Simulation summary

Q: What does DFT-PBEsol give for rhombohedral KLiTaNbO₆ in R3?
A: The ΔE_f is -2.65 eV per atom.

Task: estimate the DFT-PBEsol result for rock-salt YS in Fm-3m.
Answer: ΔE_f -2.17 eV per atom

Q: What does WC give for a 2D sheet of As₂Se₃ (arsenic triselenide) (remark: doubtful: it includes the strain energy of another functional's geometry)?
A: The ΔE_f is -0.03 eV per atom.

Q: What does DFT-PBE give for BaSrCuWO6 in I-4?
A: The ΔE_f is -2.25 eV per atom.

Task: estimate the SevenNet-0 (machine-learned potential) result for Ba3GeO5 in I4/mcm.
Answer: ΔE_f -2.53 eV per atom

Q: What does PBE+D3(BJ) give for a sheet of InGaS2 in P3m1 (1 layer)?
A: The ΔE_f is -0.59 eV per atom.

Q: What does PET-OMat-S+D3(BJ) (machine-learned potential) give for tetragonal Ga₂SbBi in I4̄2d?
A: The ΔE_f is 0.01 eV per atom.

Q: What does PET-OMat-S (machine-learned potential) give for CuMnSe2 in R-3m?
A: The ΔE_f is -0.25 eV per atom.

Q: What does DFT-PBE give for trigonal ScAlN₂ in P3m1 (remark: doubtful: it includes the strain energy of another functional's geometry)?
A: The ΔE_f is -1.43 eV per atom.

Task: estimate the r2SCAN+D4 result for monoclinic Zn₂CdHg₃S₃Te₃ in Cm (remark: doubtful: it includes the strain energy of another functional's geometry).
Answer: ΔE_f -0.42 eV per atom

Task: estimate the SevenNet-0 (machine-learned potential) result for In2AlP2Sb in I4mm.
Answer: ΔE_f -0.07 eV per atom

Task: estimate the DFT-PBEsol result for a 2D sheet of Ga₈TeSe₃S₄.
Answer: ΔE_f -0.56 eV per atom

Task: estimate the PBE+D3 result for tetragonal In₄AlP₂As₃ in I4̄m2 (remark: doubtful: it includes the strain energy of another functional's geometry).
Answer: ΔE_f -0.28 eV per atom

Experiment gives HfRu (Pm-3m) a formation enthalpy of -183.6 kJ/mol (calorimetry).
Q: What does DFT-PBEsol give for B2 HfRu?
A: The ΔE_f is -0.79 eV per atom.

Experiment gives SnSe2 (P-3m1) a formation enthalpy of -125 kJ/mol (298 K).
Q: What does PET-OMAD-S (machine-learned potential) give for 1T-tin diselenide in P3̄m1 (remark: doubtful: it includes the strain energy of another functional's geometry)?
A: The ΔE_f is -0.34 eV per atom.

Task: estimate the DFT-r2SCAN result for monoclinic Ta₃Nb₃AsP₅ in Cm.
Answer: ΔE_f -0.99 eV per atom